Calculated properties

r²SCAN run on Ir1 Mg2 Pd1 (space group P4/mmm) finished: R(450 nm) = 60 %, R(550 nm) = 64 %, R(633 nm) = 64 %, R(650 nm) = 64 %
r²SCAN run on Ag4 Au1 Zn4 (space group I4/mmm) finished: ΔHf = -0.05 eV per atom
r2SCAN+rVV10 run on tetragonal rubidium hexabromotellurate(IV) (space group I4/m) finished: pressure derivative of the band gap = -143 meV/GPa, calculated band-gap deformation potential dE_g/d ln V = 2.33 eV, calculated volume deformation potential of the minimum direct band gap = 1.23 eV, incompressibility K = 16.3 GPa; vs observed: Rb2TeBr6 (Fm-3m): bulk modulus = 15.2 GPa (by x-ray diffraction under pressure, on a powder)
r2SCAN+rVV10 run on Sn1 Te4 Y5 (space group I4/m) finished: average partial charge on yttrium by Bader partitioning = 1.66 e, average partial charge on tin by Bader partitioning = -2.08 e, average partial charge on tellurium by Bader partitioning = -1.55 e
r²SCAN run on Cd2 O4 Pd1 (space group Pbam) finished: EFG Vzz (Cd) = -7.51 ×10²¹ V/m², EFG asymmetry (Cd) = 1
r2SCAN+rVV10 shifted to the HSE06 gap run on C12H15ClN2O5 (space group P-1) finished: zero-frequency electronic refractive index = 1.76, high-frequency dielectric constant = 3.10, refractive index n (λ = 589 nm) = 1.81, Δn (long-wavelength limit) = 0.473, birefringence Δn at 589 nm = 0.549, Abbe's number = 20
r2SCAN+rVV10 run on PdSeO3 (space group P21/m) finished: elastic constant C46 = -4.9 GPa
r²SCAN run on Cr1 Ir1 Ta1 Ti1 (space group F-43m) finished: bulk modulus B0 = 245 GPa
r2SCAN+rVV10 shifted to the HSE06 gap run on Ce1 Cl5 K1 (space group C2/c) finished: refractive index at 589 nm at 12° to the c axis = 1.80, index of refraction for b-polarized light (589 nm) = 1.96, refractive index at 589 nm in a direction 36° from the a axis = 1.98
r²SCAN run on Ca2 Rh2 Si1 (space group C2/c) finished: Fermi-level density of states = 0.50 per eV per atom
r²SCAN run on Au2 Ba1 Mg1 Si2 (space group P-3m1) finished: elastic constant C11 = 160 GPa, elastic constant C12 = 56.6 GPa, elastic constant C13 = 50.7 GPa, elastic constant C33 = 93.5 GPa, elastic constant C44 = 33.7 GPa, elastic constant C14 = 8.1 GPa
r2SCAN+rVV10 run on Au1 Bi2 F12 (space group P-1) finished: Bi 6s electron count per atom (filled states) = 1.0, mean energy of the filled bismuth 6s states measured from the valence band edge = -9.62 eV, Bi 6p electron count per atom (filled states) = 0.8, mean energy of the filled bismuth 6p states measured from the valence band edge = -4.98 eV, Au 5d electron count per atom (filled states) = 9.1, mean energy of the filled gold 5d states measured from the valence band edge = -2.12 eV
r²SCAN run on Ag1 Al12 Ga3 (space group P4/mmm) finished: EFG Vzz (Ag) = -1.40 ×10²¹ V/m², EFG asymmetry (Ag) = 0.00
r²SCAN run on Ca2 Pt3 Si1 (space group P6_3/mmc) finished: absorption cross section per particle volume (C_abs/V) for a small sphere immersed in water, 400 to 700 nm = 20 μm²/μm³, absorption cross section per particle volume (C_abs/V) for a small sphere immersed in water, 700 to 1350 nm = 4.6 μm²/μm³
r²SCAN run on weberite-type Sm3TaO7 (space group C222_1) finished: volume per atom = 14.1 A^3/atom
r2SCAN+rVV10 run on Br6 In4 Sn1 (space group P4/mnc) finished: ΔHf = -0.74 eV per atom
r²SCAN run on WNi5Ir6 (space group Immm) finished: net spin moment = 0.12 Bohr magnetons per atom
r²SCAN run on Au1 Ca1 Ge2 Pt1 (space group P4/nmm) finished: Ca 3d projected DOS at the Fermi level (states/eV per Ca atom) = 0.33, Pt 5d projected DOS at the Fermi level (states/eV per Pt atom) = 0.23, Au 5d projected DOS at the Fermi level (states/eV per Au atom) = 0.14, Ge 4s projected DOS at the Fermi level (states/eV per Ge atom) = 0.053, Ge 4p projected DOS at the Fermi level (states/eV per Ge atom) = 0.46
r²SCAN run on Na3PaSn2S6 (space group C2/m) finished: EFG Vzz (Pa) = 13.5 ×10²¹ V/m², EFG asymmetry (Pa) = 0.22, EFG Vzz (Sn) = 0.33 ×10²¹ V/m², EFG asymmetry (Sn) = 0.04
r²SCAN run on Cr1 Na1 S4 Ti1 (space group Cm) finished: calculated E_gap = 0.62 eV
r2SCAN+rVV10 run on Ba3 S6 Sc2 (space group I4/mmm) finished: density-of-states mass of conduction electrons = 1.7 m0, conduction-band effective DOS at 300 K = 5.7e+19 cm^-3, energy separation to the next conduction band = 1.39 eV, effective mass (holes) = 0.66 m0, mh* (DOS) = 1.3 m0, NV (300 K) = 3.8e+19 cm^-3
r2SCAN+rVV10 run on C28H22CuN4O6 (space group P-1) finished: effective mass of electrons = 33.00 m0
r²SCAN run on C1 S1 Ti1 Zr1 (space group P-6m2) finished: L* (CIELAB colour) = 72, CIELAB a* (+ red, − green) = 0.00, b* value = 12, CIELAB chroma = 12
r²SCAN run on SrCu2Zn5 (space group Immm) finished: volume per atom = 17.3 A^3/atom